Computed values

Compound, Symmetry, Case, measured, Functional, Remark, Volume per atom [Å^3/atom]
L12 VPd3, -, +1.6% isotropic strain within the (111) plane, unstrained VPd3 (I4/mmm): volume 14.34 Å³/atom (diffraction), optB88-vdW, not the ground state, 15.0
BaAuAlGe2, I4mm, -, -, DFT (PBEsol), -, 22.1
SrAuCuSi2, I-4m2, -1.6% uniaxial strain parallel to [001], -, optB88-vdW, -, 18.9
Ti2V2Mn, I4/mmm, -, -, MACE-MPA-0 (machine-learned potential), -, 14.0
GaAl2N3, P-3m1, -, -, MACE-MPA-0 (machine-learned potential), -, 8.8
Hf2SnSb3, P-4m2, +2.25% biaxial strain in the (100) plane, -, PET-OMAD-S (machine-learned potential), -, 23.8
Zr4P2Se3S, Pm, -1.5% uniaxial strain along [100], -, HSE06+D3(BJ), -, 20.4
WMoRu5Ir, Amm2, -, -, r2SCAN+SOC, -, 14.1
RuIr2Zn6Pd3, Cmmm, -, -, r2SCAN meta-GGA, -, 13.7
Fr2Cd2BrCl5, Amm2, -, -, r2SCAN+rVV10, -, 30.9
TiNi4Ga, C2/m, -, -, PET-OMat-S (machine-learned potential), -, 12.0
β-lutetium disilicate, -, -, "volume 12.51 Å³/atom (293 K, diffraction)", HSE06 hybrid DFT, -, 12.6
AgIn2AsS2, I-4m2, at 1 GPa, -, HSE06 hybrid DFT, -, 25.6
SrCaPt3Cu, R3m, -, -, PET-OMat-S (machine-learned potential), -, 19.2
Mg5S2SeTe2, R3m, -, -, HSE06 hybrid DFT, -, 27.5
SrSc2HfO6, R-3, -, -, DFT (PBEsol), -, 14.9
In2AlBAs4, Amm2, -, -, HSE06 hybrid DFT, -, 22.9
Heusler TiCo2Al, Fm-3m, -, -, r2SCAN meta-GGA, -, 12.2
ScPt2Zn, Fmmm, -, -, MACE-MPA-0 (machine-learned potential), -, 16.1
Ti2Pt3, C2/m, -, -, DFT (PBEsol), -, 15.1
BaZrO3 (barium zirconium oxide), I4/mcm, -, BaZrO3 (Pm-3m): volume 14.73 Å³/atom (diffraction), rev-vdW-DF2, -, 15.2
HfMoB2, Amm2, -, -, OFR2, -, 11.3
PbS2, Pnnm, -, -, MACE-MPA-0 (machine-learned potential), -, 28.5
MgHgO2, Pmmn, -, -, DFT-LDA, -, 11.7
SeOF2 (seleninyl difluoride), P1, -, SeOF2 (Pca21): volume 16.44 Å³/atom (diffraction), HSE06+D3(BJ), -, 17.5
In4BiSb3, I4mm, at 0.5 GPa, -, MACE-MPA-0 (machine-learned potential), -, 30.5
Ga4GeSb2Se, I-42m, -, -, SevenNet-0 (machine-learned potential), -, 27.3
BePbS2, C2/m, -, -, DFT (PBEsol), -, 20.5
La2Rh, R-3m, -1.6% isotropic strain within the (0001) plane, -, optB88-vdW, -, 32.4
sphalerite-type cadmium(II) selenide, -, -, CdSe (P63mc): volume 28.05 Å³/atom (diffraction), PET-OMAD-S+D3(BJ) (machine-learned potential), -, 27.3
GaAl2As2Sb, Imm2, +1.2% isotropic strain within the (010) plane, -, BEEF-vdW, -, 26.4
L10 VPt, -, +3% isotropic strain within the (100) plane, unstrained VPt (P4/mmm): volume 14.08 Å³/atom (diffraction), vdW-DF2, -, 16.2